Computed values

PBE+D3 run on monoclinic tungsten violet oxide finished: mean atomic volume = 13.3 Å^3/atom; vs observed: volume 13.13 Å³/atom (diffraction)
r²SCAN+rVV10 run on matlockite-type strontium fluoride chloride finished: elastic stiffness coefficient c33 = 81.8 GPa, elastic stiffness coefficient c44 = 31.6 GPa, elastic stiffness coefficient c66 = 34.2 GPa; vs observed: C33 76.8 GPa (ultrasonic and Brillouin scattering), C44 28.7 GPa (ultrasonic and Brillouin scattering), C66 31.5 GPa (ultrasonic and Brillouin scattering)
LC-ωPBE run on Bi3CsSe5 in No. 62, on the r2SCAN+rVV10 structure finished: calculated smallest valence-to-conduction band separation at the same k-point = 5.49 eV
r²SCANh run on BaMnO3 in P63mc finished: spin moment at the Mn site = 2.49 μB; vs observed: BaMnO3 (hexagonal, P63/mmc): ordered moment 3 μB (for Mn, 1.8 K)
revPBE run on lithium iodide (LiI) in No. 225 finished: cell parameter a = 6.127 Å; vs observed: a = 6.06 Å (rock salt, X-ray diffraction)
PBEsol run on B1 rubidium fluoride finished: mean atomic volume = 22.1 Å^3/atom; vs observed: volume 22.43 Å³/atom (diffraction)
B3LYP run on tantalum nickel sulfide (Ta2NiS5) in No. 63 (remark: it relaxed far from the starting structure) finished: cell parameter a = 3.489 Å, unit-cell parameter b = 21.523 Å, c-axis length = 15.378 Å; vs observed: a = 3.415, b = 12.146, c = 15.097 Å (orthorhombic, earlier experimental structure determination, on the paper's own axes)
OFR2 run on zinc-blende AlAs in F-43m finished: compression modulus = 75 GPa; vs observed: bulk modulus 75.3 GPa
HSE06 run on BaO5Sm2Zn in No. 62 finished: mean atomic volume = 14.6 Å^3/atom; vs observed: volume 14.64 Å³/atom (diffraction)
rev-vdW-DF2 run on bismuthinite (Bi2S3) in Pnma finished: cell parameter a = 11.301 Å, unit-cell parameter b = 4.006 Å, c-axis length = 11.071 Å; vs observed: a = 11.345, b = 3.994, c = 11.193 Å (diffraction, on the paper's own axes)
revPBE run on NiB in Cmcm finished: cell parameter a = 2.966 Å, unit-cell parameter b = 7.399 Å, c-axis length = 2.996 Å; vs observed: a = 2.93 Å (oC8, on the paper's own axes)
RPBE run on trirutile nickel tantalate finished: cell parameter a = 4.828 Å, c-axis length = 9.168 Å; vs observed: a = 4.7, c = 9.1 Å (trirutile)